Simulation summary

Calculations on HfTiO4 (Pmn21) (at 6 GPa) with vdW-DF-C09 (remark: doubtful) yield an electron band mass of 1.47 m0.
Calculations on VHf₂N₃ (Immm) (no spin) with r2SCAN (remark: doubtful: it includes the strain energy of another functional's geometry) yield a ΔE with respect to the FM-initialized state of 494.5 meV per V atom.
Calculations on LiTaO₃ (lithium metatantalate) (R3̄c) (at 16 GPa) with PBE yield an atomic volume of 10.0 Å³/atom. When LiTaO3 (R3c) at ambient pressure is measured, the volume is 10.57 Å³/atom (293 K, diffraction).
With HSE06@PBE, we obtain for a freestanding sheet of InTe (indium(II) telluride) (on the lattice of InSe) an IP of 5.12 eV.
With BLYP, we obtain for Pb2YTaF12 (C222) (remark: doubtful: it includes the strain energy of another functional's geometry) a ΔEf of -3.27 eV atom⁻¹.
With PBEsol, we obtain for Cu2FCl (P4/mmm) an atomic volume of 13.3 Å³/atom.
With rigid-ion Morse (force field), we obtain for forsterite (Mg2SiO4) (Pnma) (+0.8% uniaxial strain along [100]) an atomic volume of 10.6 Å³/atom. As measured, unstrained Mg2SiO4 (Pnma) has a volume of 10.34 Å³/atom (diffraction).
Calculations on Ge₃Si (R3m) (-1% biaxial strain in the (10-10) plane) with PBE yield an atomic volume of 22.7 Å³/atom.
Calculations on a freestanding sheet of GaTe (gallium(II) telluride) (+4% uniaxial strain in its plane, at right angles to a shortest lattice vector) with PBEsol yield a computed minimum vertical band gap of 1.643 eV.
With rev-vdW-DF2, we obtain for AlB3N4 (Pmm2) a ΔEf of -0.94 eV atom⁻¹.
With PBE, we obtain for CuMgSSe (P3m1) (remark: without LO-TO splitting) a highest-frequency Γ mode without LO–TO splitting of 358 1/cm.
Calculations on SC16 gallium(III) arsenide with PBEsol yield a mean nearest-neighbor separation of 2.428 Å, an a-axis length of 6.930 Å and a mean distance d_avg of the 4 nearest atoms from the Ga site of 2.480 Å.